With r²SCAN, we obtain for the (20-21) surface of Y8Sc18AlN27 (space group P3m1) a surface energy σ of 1.45 J m-2.
With r2SCAN+rVV10, we obtain for the (001) surface of Ag2CdSiTe4 (space group I-42m) a valence band maximum below the vacuum level of 5.14 eV.
With r2SCAN+U, we obtain for a neutral O-site vacancy in monoclinic B₅CoO₁₀Y (space group P2₁/c, monoclinic) a total magnetic moment difference (cell with one vacancy minus perfect cell) of 0.00 Bohr magnetons.
With r²SCAN, we obtain for cubic Ba₂CaO₆Te (space group Fm3̄m, cubic) a cell volume per atom of 14.9 Å³ per atom.
Calculations on cubic scandium germanide (Sc₄Ge₃) (space group I4̄3d, cubic) with r²SCAN yield a compression modulus of 87 GPa.
With r²SCAN, we obtain for CuAlOSe (space group P21/c) a cell volume per atom of 16.2 Å³ per atom.
With r²SCAN, we obtain for a (201)-oriented surface of tetragonal vanadium iron boride (V₂FeB₂) (space group P4/mbm, tetragonal) (remark: on (201), O next to V, H to B and V) a ΔE‡_diss(H₂O*, r²SCAN) of 0.60 eV and an ETS(H₂O dissociation, r²SCAN) of -0.285 eV.
Calculations on tetragonal calcium titanium oxide (Ca₂TiO₄) (space group I4/mmm, tetragonal) with r2SCAN+rVV10 yield a total magnetic moment per atom of 0.00 μB/atom.
Calculations on RuGe53 (space group F-43m) with r2SCANh yield a cell volume per atom of 22.6 Å³ per atom.
With r²SCAN, we obtain for the orthorhombic intermetallic BaMg₅Ag₂(103) surface (space group Immm, orthorhombic) a r2SCAN energy change on adsorption of H₂ without dissociation of -0.06 eV.
With r²SCAN, we obtain for the (100) surface of LaNi4Zn8 (space group I4/mmm) (no spin) a surface energy σ of 1.16 J m-2.
With r2SCAN+rVV10, we obtain for orthorhombic silver antimonide (Ag₅Sb) (space group Cmmm, orthorhombic) a total magnetic moment per atom of 0.00 μB/atom.
With r2SCAN+rVV10, we obtain for Sr4GeAs4 (space group P-43n) a shear modulus G of 30 GPa and an elastic modulus (E) of 74 GPa.
Calculations on AgCdF6 (space group P-1) with r2SCAN+rVV10 yield a crystal density of 5.13 g/cm³, an energy relative to the most stable decomposition products of 29 meV atom⁻¹ and a cohesion energy of 2.77 eV/atom.
With r²SCAN, we obtain for a (100)-oriented surface of rhombohedral mercury zinc nickel oxide (Hg₈Zn₇NiO₁₆) (space group R3̄m, rhombohedral) a surface energy σ of 0.42 J m-2.
Calculations on Ru incorporated on the Ag sublattice in monoclinic Ag₂GeHgSTe₃ (space group Cm, monoclinic) with r2SCAN+rVV10, against HSE06's band edges yield a donor ionization energy of 0.10 eV and a depth of the defect's deepest level from the nearer band edge of 0.10 eV.
Calculations on rhombohedral dibismuth tritelluride with r²SCAN yield a shear modulus G of 13 GPa and an elastic modulus (E) of 32 GPa. In the lab, Bi2Te3 (R-3m) shows a shear modulus of 18 GPa (polycrystal, 300 K, resonant ultrasound) and a Young's modulus of 47 GPa (polycrystal, 300 K, resonant ultrasound).
With r²SCAN, we obtain for a (011̄8)-oriented surface of rhombohedral hafnium thallium carbide (Hf₅Tl₂C₃) (space group R3̄m, rhombohedral) a surface energy σ of 2.05 J m-2.
Calculations on the trigonal intermetallic Ti₂Nb₃Mo₄(112̄0) surface (space group P3̄m1, trigonal) with r²SCAN yield a work function φ of 4.60 eV.
Calculations on tetragonal HfO₆Si₂ (space group P4₂/mnm, tetragonal) with r²SCAN yield a shear modulus G of 158 GPa and an elastic modulus (E) of 396 GPa.
With the study of a defect (r2SCAN, against HSE06's band edges), we obtain for Au on Zn's site in BeZnSi2As4 (space group I-4) a defect formation energy at mid-gap under the most favorable growth conditions of 0.76 eV and a defect formation energy E_f (most stable site, EF at mid-gap, growth conditions favoring the defect) of 0.76 eV.
Calculations on orthorhombic Pd₄SbSi (space group Pnma, orthorhombic) with r²SCAN yield a cell volume per atom of 16.1 Å³ per atom.
With HSE, we obtain for triclinic Ag₁₆Cd₈O₃₂RhSi₇ (space group P1, triclinic) a calculated VBM–CBM gap of 1.31 eV.
Calculations on the monoclinic AsGe₂Pd₈(401̄) surface (space group C2/m, monoclinic) with r²SCAN yield a work function φ of 4.53 eV.
Calculations on monoclinic lanthanum silicide (La₅Si₃) (space group C2/m, monoclinic) with r²SCAN yield a crystal density of 5.47 g/cm³, an energy relative to the most stable decomposition products of 15 meV atom⁻¹, a cohesion energy of 4.87 eV/atom and a D(EF) of 0.88 per eV per atom. As measured, La5Si3 (I4/mcm) has a density of 5.828 g/cm³ (X-ray).
With the study of adsorption in BEEF-vdW (on RPBE's structures), we obtain for the (10-10) surface of Ti3GeN2 (space group P63/mmc) a σ_BEEF-vdW(ΔE_ads(H)) of 0.11 eV.
Calculations on a (113)-oriented surface of monoclinic hafnium cobalt germanide (Hf₃CoGe₃) (space group C2/m, monoclinic) (NSP calculation) with r²SCAN yield a work function φ of 4.45 eV.
With r2SCAN+rVV10, we obtain for CdGeSbP (space group Cc) a total magnetic moment per atom of 0.00 μB/atom.
Calculations on the orthorhombic gadolinium scandium oxide(100) surface with r2SCAN+rVV10 yield a surface energy σ of 1.59 J m-2.
With the study of doping limits (r2SCAN, against HSE06's band edges), we obtain for monoclinic Ag₂CdGeS₄ (space group Pc, monoclinic) an E_CBM − E_pin for n-type doping of 0.39 eV.
Calculations on orthorhombic intermetallic TiAg₂₀Au₁₅ (space group Pmm2, orthorhombic) with GGA-PBEsol yield a heat of formation of -0.05 eV/atom.
With r²SCAN, we obtain for a (021)-oriented surface of orthorhombic tungsten boride (W₃B) (space group Cmcm, orthorhombic) a surface energy σ of 3.24 J m-2.